DFT results

compound & space group & system & expt. & theory & remark & result \\
\hline
SnMgSe2 & P63mc & -0.8% uniaxial strain along [1-100] & - & r²SCAN+rVV10 & - & lattice constant a 4.095 Å; lattice constant c 15.37 Å; density 4.449 g/cm³; mean distance to the nearest neighbour 2.628 Å; shortest distance from Mg to its first shell of neighbours 2.535 Å; longest distance from Mg to its first shell of neighbours 2.639 Å \\
InGa3N4 & Pmm2 & - & - & r2SCAN & - & lattice constant a 3.256 Å; lattice constant b 6.553 Å; lattice constant c 4.622 Å; density 6.398 g/cm³; mean distance to the nearest neighbour 1.972 Å \\
Li$_2$LaYTe$_4$ & No. 10 & - & - & r2SCAN & - & lattice constant a 7.549 Å; lattice constant b 4.456 Å; lattice constant c 7.726 Å; density 5.110 g/cm³; mean distance to the nearest neighbour 3.085 Å; β of the conventional cell 109.9 ° \\
Ti4GaC2Se & P-6m2 & - & - & r2SCAN & - & lattice constant a 3.167 Å; lattice constant c 12.48 Å; density 5.578 g/cm³; mean distance to the nearest neighbour 2.284 Å \\
GeSi$_5$ & No. 44 & - & - & r2SCAN & - & lattice constant a 3.872 Å; lattice constant b 11.61 Å; lattice constant c 5.471 Å; density 2.877 g/cm³; mean distance to the nearest neighbour 2.360 Å; shortest distance from Ge to its first shell of neighbours 2.391 Å \\
GaAl$_3$N$_3$As & No. 6 & - & - & r2SCAN & - & lattice constant a 5.368 Å; lattice constant b 3.322 Å; lattice constant c 5.894 Å; density 4.228 g/cm³; mean distance to the nearest neighbour 1.963 Å; β of the conventional cell 90.69 ° \\
YIn$_2$GaN$_4$ & No. 6 & - & - & HSE06 & - & lattice constant a 5.503 Å; lattice constant b 3.510 Å; lattice constant c 6.177 Å; density 6.183 g/cm³; mean distance to the nearest neighbour 2.068 Å; β of the conventional cell 90.39 ° \\
ferroelectric orthorhombic ZrO$_2$ & - & under biaxial strain of +1% in the (010) plane & ZrO2 (Pca21): a = 5.26, b = 5.068, c = 5.077 Å (diffraction, on the paper's own axes); unstrained ZrO2 (monoclinic, P21/c): density = 5.65 g/cm³ & r2SCAN & - & lattice constant a 5.340 Å; lattice constant b 5.039 Å; lattice constant c 5.148 Å; density 5.908 g/cm³; mean distance to the nearest neighbour 2.067 Å; shortest distance from O to its first shell of neighbours 2.035 Å \\
CuAu-type CuInS$_2$ & - & - & a = 3.932, c = 5.498 Å (single crystal, single-crystal X-ray diffraction); CuInS2 (chalcopyrite, I-42d): density = 4.75 g/cm³ & r2SCAN & - & lattice constant a 3.932 Å; lattice constant c 5.488 Å; density 4.745 g/cm³; mean distance to the nearest neighbour 2.357 Å; shortest distance from S to its first shell of neighbours 2.313 Å; longest distance from S to its first shell of neighbours 2.489 Å \\
AlIn$_3$P$_3$Sb & No. 6 & uniaxial [100] strain of +1.2% & - & r2SCAN & - & lattice constant a 6.016 Å; lattice constant b 4.180 Å; lattice constant c 8.424 Å; density 4.594 g/cm³; mean distance to the nearest neighbour 2.511 Å; shortest distance from In to its first shell of neighbours 2.559 Å \\
CoV & No. 221 & - & - & r2SCAN & - & lattice constant a 2.889 Å; density 7.570 g/cm³; mean distance to the nearest neighbour 2.502 Å; mean distance from V to its 8 nearest neighbours 2.502 Å \\
CuHg$_2$GaSe$_4$ & No. 82 & - & - & r2SCAN & - & lattice constant a 5.928 Å; lattice constant c 11.55 Å; density 6.956 g/cm³; mean distance to the nearest neighbour 2.478 Å; shortest distance from Ga to its first shell of neighbours 2.434 Å; longest distance from Ga to its first shell of neighbours 2.434 Å \\
Ga$_{2}$InAlS$_{4}$Se$_{2}$ & #1 & +0.8% uniaxial strain along [010] & - & HSE06 & - & lattice constant a 6.675 Å; lattice constant b 6.738 Å; lattice constant c 6.761 Å; density 3.845 g/cm³; mean distance to the nearest neighbour 2.329 Å; shortest distance from Se to its first shell of neighbours 2.320 Å \\
Sc3Rh2Pt & P4/mmm & - & - & r2SCAN & - & lattice constant a 3.228 Å; lattice constant c 9.757 Å; density 8.748 g/cm³; mean distance to the nearest neighbour 2.798 Å \\
HfCoNiSi$_3$ & No. 160 & under biaxial strain of +1% in the (0001) plane & - & r2SCAN & - & lattice constant a 3.903 Å; lattice constant c 19.91 Å; density 7.215 g/cm³; mean distance to the nearest neighbour 2.352 Å; shortest distance from Co to its first shell of neighbours 2.332 Å; longest distance from Co to its first shell of neighbours 2.538 Å \\
Ga$_3$PAs$_2$ & No. 119 & under biaxial strain of +1.2% in the (001) plane & - & r2SCAN & - & lattice constant a 4.005 Å; lattice constant c 16.59 Å; density 4.868 g/cm³; mean distance to the nearest neighbour 2.424 Å; shortest distance from Ga to its first shell of neighbours 2.398 Å; longest distance from Ga to its first shell of neighbours 2.452 Å \\
Ga$_3$PSb$_2$ & No. 156 & - & - & r2SCAN & - & lattice constant a 4.169 Å; lattice constant c 20.65 Å; density 5.168 g/cm³; mean distance to the nearest neighbour 2.516 Å \\
NaBaAs & No. 216 & - & - & r2SCAN & - & lattice constant a 7.491 Å; density 3.717 g/cm³; mean distance to the nearest neighbour 3.244 Å; mean distance from Ba to its 4 nearest neighbours 3.244 Å \\
Ge$_5$Si$_2$C & No. 156 & - & - & r2SCAN & - & lattice constant a 3.790 Å; lattice constant c 12.42 Å; density 4.634 g/cm³; mean distance to the nearest neighbour 2.231 Å; shortest distance from Ge to its first shell of neighbours 2.269 Å; longest distance from Ge to its first shell of neighbours 2.462 Å \\
V$_2$O$_5$ & No. 2 & - & - & rVV10 & doubtful & lattice constant a 4.282 Å; lattice constant c 6.724 Å; shortest distance from O to its first shell of neighbours 1.600 Å \\
NbAg2 & P6/mmm & at 12 GPa & - & r2SCAN & - & lattice constant a 4.575 Å; lattice constant c 2.649 Å; density 10.67 g/cm³; mean distance to the nearest neighbour 2.644 Å; mean distance from the Ag site to its 11 nearest neighbours 2.814 Å \\
Mo$_6$IrPt & No. 123 & - & - & r2SCAN & - & lattice constant a 3.946 Å; lattice constant c 7.865 Å; density 13.05 g/cm³; mean distance to the nearest neighbour 2.778 Å \\
In$_4$AlAs$_3$Sb$_2$ & No. 8 & - & - & r2SCAN & - & lattice constant a 14.56 Å; lattice constant b 4.378 Å; lattice constant c 10.71 Å; density 5.334 g/cm³; mean distance to the nearest neighbour 2.620 Å; β of the conventional cell 119.5 ° \\
W$_2$InGaO$_8$ & No. 44 & at 1.5 gigapascals & - & r2SCAN & - & lattice constant a 6.574 Å; lattice constant b 6.578 Å; lattice constant c 6.241 Å; density 8.369 g/cm³; mean distance to the nearest neighbour 1.957 Å; shortest distance from O to its first shell of neighbours 1.907 Å \\
MgZnSe$_2$ & No. 115 & at 4 gigapascals & - & r2SCAN & - & lattice constant a 4.011 Å; lattice constant c 5.718 Å; density 4.471 g/cm³; mean distance to the nearest neighbour 2.444 Å; shortest distance from Se to its first shell of neighbours 2.424 Å; longest distance from Se to its first shell of neighbours 2.502 Å \\
CoPtSi$_4$ & No. 166 & - & - & r2SCAN & - & lattice constant a 3.873 Å; lattice constant c 19.57 Å; density 7.180 g/cm³; mean distance to the nearest neighbour 2.318 Å \\
In5NP3As & Imm2 & -3% uniaxial strain along [100] & - & r2SCAN & - & lattice constant a 4.096 Å; lattice constant b 3.972 Å; lattice constant c 28.96 Å; density 5.329 g/cm³; mean distance to the nearest neighbour 2.452 Å; shortest distance from N to its first shell of neighbours 2.253 Å \\
CoNiCuAl3 & P3m1 & - & - & r2SCAN & - & lattice constant a 4.061 Å; lattice constant c 5.018 Å; density 6.074 g/cm³; mean distance to the nearest neighbour 2.455 Å; shortest distance from Co to its first shell of neighbours 2.471 Å; longest distance from Co to its first shell of neighbours 2.862 Å \\
YAg$_3$P & No. 99 & - & - & r2SCAN & - & lattice constant a 3.950 Å; lattice constant c 6.324 Å; density 7.462 g/cm³; mean distance to the nearest neighbour 2.672 Å; mean distance from Ag to its nearest neighbour 2.661 Å \\
Be2Zn2Se3Te & R3m & - & - & r2SCAN & - & lattice constant a 3.917 Å; lattice constant c 38.59 Å; density 4.986 g/cm³; mean distance to the nearest neighbour 2.330 Å \\
ZrAuAl & No. 194 & uniaxial [11$\bar{2}$0] strain of -1.5% & - & r2SCAN & - & lattice constant a 4.418 Å; lattice constant c 6.565 Å; density 9.513 g/cm³; mean distance to the nearest neighbour 2.693 Å; shortest distance from Au to its first shell of neighbours 2.533 Å; longest distance from Au to its first shell of neighbours 2.554 Å \\
ScAl2CNO & R-3m & - & - & r2SCAN & - & lattice constant a 3.226 Å; lattice constant c 44.40 Å; density 3.508 g/cm³; mean distance to the nearest neighbour 1.968 Å \\